According to r²SCAN, CdPb3Te4 (Imma) (-2.4% (100) biaxial strain) has a lattice constant a of 6.510 Å, a lattice constant b of 6.336 Å, a lattice constant c of 24.76 Å, a density of 8.094 g/cm³, a mean distance to the nearest neighbour of 3.032 Å and a shortest distance from Pb to its first shell of neighbours of 3.085 Å.

According to WC, SbTe4 (P4/mcc) (remark: doubtful) has a density of states within about 0.2 eV of the Fermi level of 0.362 states/eV per atom.

Experiment gives HfO2 (phase not stated) a band gap of 6.0 eV (gate oxide). At the PBEsol level, hafnia (Pbca) shows a calculated band gap of 4.29 eV.

At the HSE06@PBE level, SnHfO4 (P-421m) (-3% uniaxial strain along [110]) shows a calculated smallest direct gap of 4.564 eV.

At the PBEsol level, Cu2AgSn2 (P3m1) shows an energy of formation of 0.03 eV per atom.

At the PBEsol level, ZrHf3S8 (Cmmm) shows a density of 6.340 g/cm³, a mean distance to the nearest neighbour of 2.609 Å, a lattice constant a of 8.087 Å, a lattice constant b of 12.41 Å, a lattice constant c of 4.611 Å and a mean distance from the S site to its 4 nearest neighbours of 2.668 Å.

At the PET-OMAD-S (machine-learned potential) level, Nb2TaP3 (P-6m2) shows an elastic constant C44 of 176.5 GPa.

At the r²SCAN level, Zn3SeTe2 (P3m1) shows a density of 5.516 g/cm³, a mean distance to the nearest neighbour of 2.549 Å, a lattice constant a of 4.213 Å, a lattice constant c of 20.77 Å and a mean distance from the Zn site to its 4 nearest neighbours of 2.587 Å.

According to PET-OMat-S (machine-learned potential), CaIrO3 (Cmcm) (-1% biaxial strain in the (001) plane) has an energy relative to the unstrained cell of 2.488 meV/atom and a mean in-plane stress, positive in tension of -3.491 GPa.

Experiment gives AlN (phase not stated) at ambient pressure a band gap of 6.2 eV (extrapolated to 0 K, Varshni fit). At the HSE06 level, aluminum nitride (P63/mmc) (under 2 GPa pressure) shows a calculated band gap of 2.94 eV.

According to LDA, monoclinic indium monoselenide has a lowest optical phonon at the zone centre (negative if imaginary) of 48.07 cm⁻¹.

At the MS2 level, CuSeS (Pca21) shows a density of states within about 0.4 eV of the Fermi level of 0.579 states/eV per atom.

At the HSEsol level, SnCSi2O8 (Cmmm) shows a calculated band gap of 3.61 eV.

At the MACE-MPA-0 (machine-learned potential) level, AlSb2PTe5 (P-3m1) (P-3m1 site ordering, fraction of unlike pairs = 0%) (remark: doubtful: it includes the strain energy of another functional's geometry) shows an energy relative to the P3m1 order of -4.906 meV/atom.

As measured, SiO2 (P6222) has a volume of 13.23 Å³/atom (diffraction). According to MACE-MPA-0+D3(BJ) (machine-learned potential), beta-quartz silica has a volume of 13.8 Å³ per atom.

According to PBE, HfGeSiN4 (Pm) (remark: doubtful) has a hole mass (harmonic mean over directions) of 1.665 m_e.